DFT results

hexagonal Laves phase TiFe2 / rSCAN (remark: doubtful) / density of states N(E) averaged over approximately EF ± 0.4 eV: 0.646 states/eV per atom / DOS spin polarization near EF: -11.51 % / largest local spin magnetic moment μ_spin: 2.430 μB; vs lab value: ordered moment = 1.4 μB (for Fe, the largest, on the 6h site, at 4 K)
trigonal CoNiCu2Al6 [No. 156] / DFT (PBEsol) / density of states N(E) averaged over approximately EF ± 0.4 eV: 0.237 states/eV per atom
orthorhombic Nb2CN [No. 59] / DFT (PBE) / density of states N(E) averaged over approximately EF ± 0.4 eV: 0.410 states/eV per atom
sudburyite (PdSb) / DFT (PBE) / density of states N(E) averaged over approximately EF ± 0.4 eV: 0.471 states/eV per atom
HfVS4, atomically thin sheet / BLYP / density of states N(E) averaged over approximately EF ± 0.4 eV: 0.445 states/eV per atom / DOS spin polarization near EF: 82.32 % / largest local spin magnetic moment μ_spin: 1.027 μB
monoclinic ordered Hf0.125Ti0.875Si [No. 6], neutral Si vacancy defect (site 8 of 8), 32-atom host supercell / r2SCAN+rVV10 / density of states N(E) averaged over approximately EF ± 0.4 eV: 0.490 states/eV per atom
ω-WB2, neutral interstitial C atom, 48-atom host supercell / DFT (PBE) / density of states N(E) averaged over approximately EF ± 0.4 eV: 0.279 states/eV per atom
PtPd2Bi3 [R-3c] / DFT (PBE) / density of states N(E) averaged over approximately EF ± 0.4 eV: 0.501 states/eV per atom
orthorhombic CdSn5O6 [No. 25], neutral Sn vacancy defect (site 3 of 3), 24-atom host supercell / r2SCAN+D3(BJ) / density of states N(E) averaged over approximately EF ± 0.4 eV: 0.144 states/eV per atom
hexagonal HfB2 / MS2 / density of states N(E) averaged over approximately EF ± 0.4 eV: 0.089 states/eV per atom
Au2Cu [P-3m1], In substituting for Au, 1 in 18 / DFT (PBEsol) / density of states N(E) averaged over approximately EF ± 0.4 eV: 0.302 states/eV per atom
HfTaNbC3 [P3m1], V substituting for Ta, 1 in 4 / DFT (PBEsol) / density of states N(E) averaged over approximately EF ± 0.4 eV: 0.319 states/eV per atom
AgAl [P3m1], Zn substituting for Al (site 3 of 4), 25% Zn / PW91+SOC / density of states N(E) averaged over approximately EF ± 0.4 eV: 0.316 states/eV per atom
cubic Rb [No. 229] / DFT (r2SCAN) / density of states N(E) averaged over approximately EF ± 0.4 eV: 0.875 states/eV per atom
alpha-Ti [No. 194], Zr on a lattice site, on 1 of 36 sublattice sites / DFT (PBEsol) / density of states N(E) averaged over approximately EF ± 0.4 eV: 1.277 states/eV per atom
monoclinic Zr3TaSe8 [No. 10] / optB88-vdW / density of states N(E) averaged over approximately EF ± 0.4 eV: 0.292 states/eV per atom